PET-OMat-S (machine-learned potential) run on Li2O in Fm-3m finished: volume per atom = 8.3 Å³ per atom [experimental value: volume 8.22 Å³/atom (diffraction)]